Calculated properties

Formula, Space group, System, Method, Remark, Result, expt.
CdI2-type RhTe2, -, -, vdW-DF, doubtful: it relaxed to a cell whose proportions differ from the given one's by over 8%, heat of formation -0.29 eV per atom, -
Fe4P, #215, -, PET-OMat-S (machine-learned potential), -, frequency of the lowest Γ-point optical mode (negative values denote imaginary frequencies) -70.37 1/cm, -
ordered Zr0.2Ti0.8N, #87, +2% biaxial strain in the (001) plane, revPBE, -, theoretical bandgap 0.00 eV, -
MgO, #136, -, PBEsol, -, volume per atom 12.4 Å3/atom, "MgO (Fm-3m): volume = 9.33 Å³/atom (298 K, diffraction)"
Au4C2Ge, #160, -, rev-vdW-DF2, -, crystal density 13.10 g/cm³; average nearest-neighbor distance 2.288 Å; cell parameter a 3.212 Å; unit-cell edge length c 37.64 Å; average first-shell bond length around the Au site 2.268 Å, -
Ga2AlB3N6, #156, -, PET-OMat-S (machine-learned potential), -, second-order elastic constant C44 121.2 GPa, -
AuNiS2, #166, -, PBEsol, -, heat of formation -0.28 eV per atom, -
NaI, #141, -, PET-OMAD-S (machine-learned potential), doubtful: it includes the strain energy of another functional's geometry, total energy with respect to the NaCl-type structure 130.0 meV atom⁻¹, -
ZrMoN2, C2/m, +1.6% biaxial strain in the (001) plane, LDA, "doubtful: the average over energy may be far from the value at the Fermi level itself, and can even change the other way", "near-Fermi-level density of states (DOS, window half-width ≈ 0.4 eV) 0.389 states/eV per atom", -
V, Im-3m, -, r2SCAN, -, "near-Fermi-level density of states (DOS, window half-width ≈ 0.2 eV) 1.673 states/eV per atom; Fermi velocity averaged over the Fermi surface 4.124 10⁵ m/s; intraband plasma frequency ω_p (isotropic average) 8.188 eV; orientation-averaged ρλ product 3.535 10⁻¹⁶ Ω m²", "plasma energy = 4.92 eV (from infrared Drude fit, optical)"
ZrS2, #14, -, GFN1-xTB (tight binding), -, volume per atom 21.1 Å3/atom, -
Gd2Ni17Si9, #69, -, PBE+U, -, heat of formation -0.59 eV per atom, -
Rh5B4, P63/mmc, at 4 GPa, PBEsol, -, "near-Fermi-level density of states (DOS, window half-width ≈ 0.4 eV) 0.323 states/eV per atom", -
AlSc3O6, #146, +3% uniaxial strain along [0001], BLYP, -, theoretical direct band gap 4.369 eV, -
LiPtF6, #148, -, PBEsol, doubtful, cell parameter a 5.012 Å, "a = 5.024, c = 13.623 Å"
LuYSi2O7, C2/c, -, r2SCAN, -, average nearest-neighbor distance at the 6-coordinate Y site 2.260 Å, -
Mg3Cd4HgSe8, #6, +1% biaxial strain in the (010) plane, revPBE+D3, -, average electron effective mass 0.12 m_0, -
TiWSi4, #38, -, PBE, -, volume per atom 14.2 Å3/atom, -
Ba2CuS3, P-6, -, PBE, -, "near-Fermi-level density of states (DOS, window half-width ≈ 0.2 eV) 0.668 states/eV per atom; spin polarization near E_F -40.25 %; largest local spin magnetic moment μ_spin 0.327 Bohr magnetons", -
B31 NiSi, -, +0.5% uniaxial strain along [010], PBE, -, "near-Fermi-level density of states (DOS, window half-width ≈ 0.2 eV) 0.246 states/eV per atom", -
La4CuAlO8, #12, -1.2% biaxial strain in the (010) plane, PBE+U, doubtful, average electron effective mass 1.24 m_0, -
PbSnSTe, #12, -, LDA, without LO-TO splitting, highest optical phonon frequency at Γ 175 1/cm, -
LaTaTe, #129, at 2 GPa, PW91, -, "near-Fermi-level density of states (DOS, window half-width ≈ 0.2 eV) 1.532 states/eV per atom", -
Si2CN4, #41, +1.2% biaxial strain in the (001) plane, PBE, -, strain energy per atom 4.864 meV atom⁻¹; mean biaxial stress (tension positive) 4.895 GPa, -
MgZn5S6, #8, -, B3LYP+D3(BJ), -, theoretical bandgap 3.69 eV, -
PbBr2, Pnma, "+2% uniaxial strain along [100], other dimensions held", rev-vdW-DF2, -, average nearest-neighbor distance 3.064 Å; shortest bond length from Pb to its first coordination sphere 3.063 Å; maximum first-shell Pb–neighbour separation r_max 3.065 Å, -
InAlO3, R3c, "+2.25% biaxial strain in the (0001) plane, other dimensions held", PBE, -, theoretical bandgap 2.24 eV, -
W3MoSe6Te2, Pmm2, +5.4% shear strain between [010] and [001], optB88-vdW, -, average electron effective mass 0.72 m_0, -
HfVO4, #4, -, PBEsol+U, -, total magnetic moment per atom 0.17 Bohr magnetons per atom, -
GeBiScTe4, -, two-dimensional structure, PBEsol, doubtful, IP 5.69 eV, -
Ruddlesden-Popper Sr2ZrO4, -, -0.8% uniaxial strain along [001], WC, -, theoretical bandgap 3.05 eV, -
GaAlO3, R3c, -, mBJ, -, hole effective mass (harmonic mean over directions) 1.706 m_0, -